As measured, CuCrO2 (R-3m) has a highest zone-centre phonon of 702.7 cm⁻¹ (3-layer polytype, powder, Raman). Calculations on cuprous chromite (CuCrO<sub>2</sub>) [R-3m] with PBE+D3 (remark: without LO-TO splitting) yield a highest phonon wavenumber at q = 0 (without LO–TO splitting) of 672 cm⁻¹.
In the lab, GaN (P63mc) shows a zone-centre LO phonon of 91 meV. With GGA-PBEsol, we obtain for wurtzite gallium nitride [P6<sub>3</sub>mc] a highest zone-center phonon frequency with LO-TO splitting of 717 cm⁻¹.
Measurements on Ag1 As1 Se2 (R-3m) find a volume of 22.54 Å³/atom (diffraction). Calculations on Ag1 As1 Se2 [R-3m] with PBE+D3 yield a volume per atom of 20.8 A^3/atom.
In the lab, CaWO4 (I41/a) shows a static permittivity of 10 (ceramic, microwave frequency). Calculations on calcium tungstate (CaWO<sub>4</sub>) [I4<sub>1</sub>/a] with r²SCAN yield a static dielectric constant of 10.4.
Calculations on Gd(NO3)(OH)2 [P21] with optB88-vdW (remark: in its own antiferromagnetic order) yield a net magnetization of 0.00 μB/atom.
Calculations on wurtz-stannite Cu<sub>2</sub>MgSiS<sub>4</sub> with r²SCAN-L yield a formation energy per atom of -0.79 eV per atom.
As measured, Cu1 Mn1 O2 (C2/m) has a bulk modulus of 116 GPa (monoclinic distorted delafossite, powder, synchrotron XRD in diamond anvil cell). Calculations on Cu1 Mn1 O2 [C2/m] with LAK, Reuss's bound, as under hydrostatic pressure yield an incompressibility of 99 GPa.
With revPBE, we obtain for diaspore (aluminum oxyhydroxide) a computed band gap of 5.36 eV.
In the lab, Ba2 Bi1 In1 Se5 (Cmc21) shows a = 4.328, b = 19.117, c = 13.181 Å (293 K, diffraction, on the paper's own axes). With r²SCAN+rVV10, we obtain for Ba2 Bi1 In1 Se5 [Cmc2<sub>1</sub>] a cell length a of 4.325 Å, a length of lattice vector b of 19.093 Å and a lattice constant c of 13.230 Å.
Calculations on zircon-type scandium phosphate with optB86b-vdW yield a formation energy per atom of -3.06 eV per atom.
Experiment gives Ge2 Hf3 (P4/mbm) a = 7.06, c = 3.72 Å (U3Si2 type). Calculations on Ge2 Hf3 [P4/mbm] with GGA-PBEsol yield a cell length a of 7.086 Å and a lattice constant c of 3.648 Å.
With AM05, we obtain for chalcopyrite AgFeSe2 [I-42d] a cell length a of 5.794 Å and a lattice constant c of 10.872 Å.
With BLYP, we obtain for spinel sodium tungstate a computed band gap of 4.96 eV.
With rev-vdW-DF2, we obtain for Ba3Gd2P4S16 [Pbcn] a local spin moment on Gd of 6.89 μ_B.
Experimentally, Ba1 Cu2 Ge1 S4 (P31) has a volume of 21.65 Å³/atom (diffraction). With MS2, we obtain for Ba1 Cu2 Ge1 S4 [P3<sub>1</sub>21] a volume per atom of 21.5 A^3/atom.
In experiments on NiI2 (P-3m1), the band gap is 2.03 eV (film, 1 layer, 2 K, scanning tunnelling spectroscopy). With r²SCAN, we obtain for CdCl2-type NiI2 [R-3m] a computed min. direct gap of 1.42 eV.